Simulation summary

Calculations on VAlO3 (P63/mmc) (spins parallel) with DFT-HSE06 yield a maximum local spin moment of 1.872 μ_B.
With DFT-PBEsol, we obtain for Sc₂SiSe (R3̄m) (uniaxial [112̄0] strain of +3%) a volume of 20.0 Å3/atom.
Calculations on Sc₃RuIr₂Al₃ (P6̄2m) (uniaxial [0001] strain of -3.6%) with vdW-DF3-opt1 yield an electronic DOS in a window of about ±0.2 eV centered on the Fermi energy of 0.771 states/eV per atom, an energy relative to the unstrained structure of 7.842 meV per atom and an axial stress under uniaxial loading (tensile positive) of -4.531 GPa.
With DFT-HSE06, we obtain for NbCrN (P4/nmm) (+1.6% biaxial strain in the (100) plane) an electronic DOS in a window of about ±0.2 eV centered on the Fermi energy of 0.269 states/eV per atom.
Calculations on ZrTi3Co2Si2 (Pm) with DFT-r2SCAN yield a volume of 15.0 Å3/atom.
Calculations on SnMoS₄ (P2/m) with DFT (LDA) yield an electronic DOS in a window of about ±0.2 eV centered on the Fermi energy of 0.410 states/eV per atom.
Calculations on Sr₄Zn₃Ga (Pmm2) with DFT-PBEsol yield a Debye temperature from elastic constants of 180.4 K.
With r2SCAN+rVV10, we obtain for Pb₃As₂O₈ (C2/m) (keeping the Pb₃P₂O₈ lattice) an average distance from each atom to its closest neighbor of 1.860 Å and a ⟨d_NN⟩ (As site, 4-fold coordination) of 1.689 Å.
With PBEsol+D3, we obtain for La2Li3AlSn4 (P-4m2) (remark: doubtful: it includes the strain energy of another functional's geometry) a formation energy from the elements of -0.64 eV/atom.
Calculations on HgZn₆Se₇ (R3m) with TASK yield a hole effective mass (harmonic mean over directions) of 0.455 m_e.
With DFT-PBEsol, we obtain for TiPt₂Al (P4/mmm) (-2% equibiaxial strain in (001)) a lowest optical phonon frequency at Γ (imaginary shown as negative) of 78.89 cm⁻¹.
Calculations on MgTe (magnesium telluride) (F4̄3m) (at 3 GPa) with BLYP yield a hole effective mass (harmonic mean over directions) of 0.437 m_e.
With DFT-HSE06, we obtain for LuAgP₂ (P4/nmm) (keeping the LuCuP₂ lattice) an electronic DOS in a window of about ±0.2 eV centered on the Fermi energy of 0.163 states/eV per atom.
With DFT-PBEsol, we obtain for TaNi₅ (P6̄2m) an electronic DOS in a window of about ±0.2 eV centered on the Fermi energy of 0.783 states/eV per atom.
With DFT-PBEsol, we obtain for SrTiF₆ (strontium hexafluorotitanate) (R3̄m) a lowest optical phonon frequency at Γ (imaginary shown as negative) of -31.51 cm⁻¹.
With DFT-r2SCAN, we obtain for ScGa₂AlN₄ (Pm) a calculated E_gap of 3.21 eV.
Calculations on Ba₄SSe₃ (R3̄m) with LDA (VWN) yield a hole effective mass (harmonic mean over directions) of 0.496 m_e.
With PET-OMat-S (machine-learned potential), we obtain for La8W2Te4SeS (C2/m) (remark: without LO-TO splitting) a highest optical phonon frequency at Γ of 206 cm⁻¹.
Experiment gives unstrained V3Si (Pm-3n) a band gap of 0 eV (a metal, no gap). With rSCAN, we obtain for A15 trivanadium silicide (+2.25% shear, axes [110] and [001]) a calculated E_gap of 0.00 eV.
Calculations on ferrocene (C₁₀H₁₀Fe) (P2₁/c) (at 2 GPa) with HSEsol yield a calculated lowest direct bandgap of 4.878 eV.
Calculations on Na2SnCl4 (Cmmm) with DFT-r2SCAN yield a hole effective mass (harmonic mean over directions) of 1.825 m_e.
Calculations on LaSnTe₃ (P3̄1m) with rev-vdW-DF2 yield a hole effective mass (harmonic mean over directions) of 0.493 m_e.
Calculations on ScCsSe2O8 (P-3m1) with vdW-DF-cx (remark: doubtful) yield a hole effective mass (harmonic mean over directions) of 3.123 m_e.
With DFT-r2SCAN, we obtain for KLaHf₂O₆ (Amm2) a calculated lowest direct bandgap of 4.345 eV.
With DFT-r2SCAN, we obtain for YI₃O₉ (P2₁/c) a compression modulus of 28 GPa.
With DFT-PBEsol, we obtain for YAlO3 (Pnma) (+1% biaxial strain in the (100) plane) an electron effective mass m* of 1.54 m_e.
With DFT-r2SCAN, we obtain for MgBi2O6 (P-31m) an electron effective mass m* of 0.20 m_e.
With DFT-r2SCAN, we obtain for Y2Zn2Tl (P4/mbm) a G_VRH of 35.53 GPa, a Hill-averaged Young's modulus of 90.72 GPa, a C11 of 111.8 GPa, a C12 of 32.00 GPa, a C13 of 59.28 GPa and a C33 of 84.66 GPa.
With WC, we obtain for In₂Al₅As₆P (R3m) (remark: doubtful: it includes the strain energy of another functional's geometry) a formation energy from the elements of -0.39 eV/atom.
With PET-OMAD-S (machine-learned potential), we obtain for In2Ga2PSb3 (P4mm) (remark: doubtful: the cells may differ in a second way, such as a distortion that only some of them made, so their differences needn't come from the stated change) a volume of 24.8 Å3/atom.
With r2SCAN+rVV10, we obtain for Zr₂TiS₂Se₄ (P3̄m1) a formation energy from the elements of -1.53 eV/atom.
With PET-MAD-S 1.6 (machine-learned potential), we obtain for In₄C₃ (R3̄m) a volume of 17.0 Å3/atom.